{"compound": "Pd2EuSi2", "space_group": "No. 139", "method": "r²SCAN", "logarithmic derivative of the magnetic moment with respect to volume": 0.08, "bulk modulus of elasticity [GPa]": 114}
{"compound": "MnY2SrN4", "space_group": "No. 63", "method": "r²SCAN", "logarithmic derivative of the magnetic moment with respect to volume": 0.47, "bulk modulus of elasticity [GPa]": 132}
{"compound": "Pt2CoSc3", "space_group": "No. 65", "method": "r²SCAN", "logarithmic derivative of the magnetic moment with respect to volume": 1.26, "bulk modulus of elasticity [GPa]": 134}
{"compound": "SnMn4Te8", "space_group": "No. 166", "method": "r²SCAN+rVV10", "logarithmic derivative of the magnetic moment with respect to volume": 0.35, "bulk modulus of elasticity [GPa]": 28.2}
{"compound": "ZnCo2ZrY", "space_group": "No. 44", "method": "r²SCAN", "logarithmic derivative of the magnetic moment with respect to volume": 2.85, "bulk modulus of elasticity [GPa]": 110}
{"compound": "RuSrO3", "space_group": "No. 194", "method": "r²SCAN", "logarithmic derivative of the magnetic moment with respect to volume": 2.02, "bulk modulus of elasticity [GPa]": 133, "measured": "RuSrO3 (Pnma): bulk modulus = 171.5 GPa (polycrystal, speeds of sound)"}
{"compound": "CrTiC", "space_group": "No. 189", "method": "r²SCAN", "logarithmic derivative of the magnetic moment with respect to volume": 1.86, "bulk modulus of elasticity [GPa]": 253}
{"compound": "InCu2Zr2", "space_group": "No. 136", "method": "r²SCAN", "logarithmic derivative of the magnetic moment with respect to volume": 1.67, "bulk modulus of elasticity [GPa]": 122}
{"compound": "Ta3FeS6", "space_group": "No. 182", "method": "r²SCAN", "logarithmic derivative of the magnetic moment with respect to volume": 0.15, "bulk modulus of elasticity [GPa]": 82.9}
{"compound": "RuMnAs4", "space_group": "No. 10", "method": "r²SCAN", "logarithmic derivative of the magnetic moment with respect to volume": 1.96, "bulk modulus of elasticity [GPa]": 94.6}
{"compound": "GaRh3Ni", "space_group": "No. 63", "method": "r²SCAN", "logarithmic derivative of the magnetic moment with respect to volume": 3.74, "bulk modulus of elasticity [GPa]": 228}
{"compound": "GaZn2Sr5", "space_group": "No. 140", "method": "r²SCAN", "logarithmic derivative of the magnetic moment with respect to volume": 1.01, "bulk modulus of elasticity [GPa]": 23.8}
{"compound": "Rh2MnLa2", "space_group": "No. 71", "method": "r²SCAN", "logarithmic derivative of the magnetic moment with respect to volume": 0.42, "bulk modulus of elasticity [GPa]": 82.1}
{"compound": "FeNiP", "space_group": "I-4m2", "method": "r²SCAN", "logarithmic derivative of the magnetic moment with respect to volume": 2.24, "bulk modulus of elasticity [GPa]": 142}
{"compound": "CuPt2Ni9", "space_group": "No. 123", "method": "r²SCAN", "logarithmic derivative of the magnetic moment with respect to volume": 0.78, "bulk modulus of elasticity [GPa]": 218}
{"compound": "Mn6SrGe6", "space_group": "No. 65", "method": "r²SCAN", "logarithmic derivative of the magnetic moment with respect to volume": 1.06, "bulk modulus of elasticity [GPa]": 54.5}